r2SCAN meta-GGA gives Ba7Ca8Ni(O2)16 (space group P1) a density of 4.32 g/cm³, an energy above competing phases of 116 meV/atom and a cohesive energy of 4.59 eV/atom.
r2SCAN+rVV10 gives the (0001) surface plane of Cs2Sc6S9 (space group P-31m) a work function of 1.55 eV.
r2SCAN meta-GGA predicts that Co5Zn8 (space group I-43m) has a formation energy of 0.00 eV/atom.
r2SCAN meta-GGA gives Sc17RuMo2SbO36 (space group P1) a volume of 11.2 Å³/atom.
r2SCAN meta-GGA gives orthorhombic NdGaO3 a formation energy of -2.93 eV/atom.
r2SCAN, against HSE06's band edges gives a Cl interstitial in andalusite (Al2SiO5) a defect's donor level, below the conduction-band bottom of 5.80 eV.
HSE06 hybrid DFT predicts that MgBeAl3BO8 (space group Pmn21) has a computed least direct gap of 8.29 eV.
r2SCAN+rVV10 predicts that NaMg2InTe4 (space group Pmn21) has a shear modulus of 9 GPa and a Young's modulus of 24 GPa.
r2SCAN meta-GGA predicts that YHf2Re6 (space group P63/mmc) has a net magnetic moment of 0.00 μB/atom.
r2SCAN+rVV10 predicts that the (0001) surface plane of Cs2Pt2In (space group P-3m1) has a work function of 2.02 eV.
r2SCAN meta-GGA predicts that K2Ra2BaO4 (space group R-3m) has a bulk modulus of 45 GPa.
r2SCAN+rVV10 predicts that Sc3Sb2Se (space group Immm) has a density of 5.39 g/cm³, an energy above competing phases of 17 meV/atom, a cohesive energy of 4.86 eV/atom and a states at Fermi level of 0.36 per eV per atom.
a hybrid's calculation of manganese's light (HSE06 ΔSCF on r2SCAN+U's structure, scaled to measurement) predicts that Mg2Be3(PO4)3(OH)·6H2O (space group P63) has an energy of Mn²⁺'s emission of 1.96 eV.
r2SCAN+rVV10 predicts that Li12Ag12Cu10Se3I32 (space group P2) has a density of 4.64 g/cm³, an energy above competing phases of 87 meV/atom, a cohesive energy of 2.77 eV/atom and a states at Fermi level of 0.11 per eV per atom.
r2SCAN meta-GGA gives Ba3W2O9 (space group R-3c) a shear modulus of 26 GPa and a Young's modulus of 70 GPa.
r2SCAN+U gives the neutral O vacancy in Li2MnSc2O5 (space group C2/m) a change of the net moment by a vacancy of 0.00 μB.